r2SCAN run on BaTiFeH₆ (P-6m2) finished: formation enthalpy = -0.4 eV atom⁻¹
r2SCAN run on Na₅Au(CO₃)₃ (P-1) finished: ε_elec from r2SCAN = 2.73
r²SCAN+U run on Mn₂O₃ (R-3) finished: largest atomic magnetic moment = 4.06 μB, magnetic polarization J = 0.00 T, magnetic energy difference ΔE = E_other − EFM (lowest-energy other order) = -18 meV per magnetic atom [measured: Mn2O3 (Pbca): ordered moment = 4.2 μB (for Mn, 2 K, neutron powder diffraction)]
r2SCAN run on SrMg₂As₂ (I4/mmm) finished: atomic volume = 24 A^3/atom
r2SCAN run on SrNi2Si (Pmmn) finished: formation enthalpy = -0.5 eV atom⁻¹
r2SCAN run on CuHgO₂ (I4₁/a) finished: total magnetic moment per atom = 0.0 Bohr magnetons per atom
r2SCAN run on Fe₅Co₄Ga (P6₃/mmc) finished: total magnetic moment per atom = 0.0 Bohr magnetons per atom
r2SCAN run on Rb₂Ni₃Te₄ (Fmmm) finished: total magnetic moment per atom = 0.0 Bohr magnetons per atom
G0W0 from r²SCAN run on NaBaP (P-62m) finished: calculated Eg,dir − Eg (G0W0, no excitonic effects) = 0.00 eV
r²SCAN+U with independent particles and HSE06's gap, where absorption reaches 1 per μm run on Ca₅Fe₃O₈ (F222), gap: HSE06, wavelength: 589, thickness: 500 (remark: by direct transitions alone, 1.19 eV above the indirect gap) finished: threshold energy hν for an absorption coefficient of 1 per micron = 4.26 eV
PBE run on Cr3Re (Pm-3n) finished: formation enthalpy = 0.1 eV atom⁻¹
PBE run on YMgCu₄ (F-43m) finished: calculated band gap Eg = 0.0 eV
r2SCAN run on Ba₂Cr₅O₁₀ (C2/m) (remark: the magnetic order is undecided) finished: largest atomic magnetic moment = 2.36 μB, magnetic polarization J = 0.40 T, abs((N_↑ − N_↓)/(N_↑ + N_↓)) at EF = 100 %, magnetic energy difference ΔE = E_other − EFM (lowest-energy other order) = -7 meV per magnetic atom
r2SCAN run on Mn₂CdP₂ (P-3m1) finished: atomic volume = 18 A^3/atom
r2SCAN run on HfTi₂Ni₉ (R-3m) finished: formation enthalpy = -0.5 eV atom⁻¹
r²SCAN+rVV10 run on BeH₃BO₄ (P1) finished: calculated density = 2.35 g cm⁻³, decomposition energy ΔEd (compound minus competing phases) = 51 meV/atom, atomisation energy per atom = 5.08 eV atom⁻¹
r²SCAN+rVV10 run on EuSO₄ (Cmcm) (remark: the magnetic order is undecided) finished: total magnetic moment per atom = 1.2 Bohr magnetons per atom
PBE run on orthorhombic RuB₂ finished: calculated density = 7.52 g cm⁻³, decomposition energy ΔEd (compound minus competing phases) = -12 meV/atom, atomisation energy per atom = 6.71 eV atom⁻¹, DOS at the Fermi level = 0.21 per eV per atom [measured: density = 7.567 g/cm³ (X-ray)]
r2SCAN run on Mn2Fe2PdZn (Cm) finished: formation enthalpy = -0.1 eV atom⁻¹
PBE run on LuZrNS (R3m) finished: bulk elastic modulus = 149 GPa
r2SCAN run on FeSnF6 (R-3) finished: total magnetic moment per atom = 0.0 Bohr magnetons per atom
r²SCAN+rVV10 run on MnP₂O₆ (Ibam) finished: calculated density = 2.77 g cm⁻³, atomisation energy per atom = 5.35 eV atom⁻¹ [measured: MnP2O6 (amorphous): density = 2.92 g/cm³ (melt-quenched glass)]
r²SCAN+U run on Co₂Nb₄O₁₃ (P-1) finished: largest atomic magnetic moment = 2.95 μB, magnetic polarization J = 0.00 T, magnetic energy difference ΔE = E_other − EFM (lowest-energy other order) = -129.3 meV per magnetic atom
r²SCAN+U run on NbMoF₈ (Cmmm) finished: atomic volume = 13 A^3/atom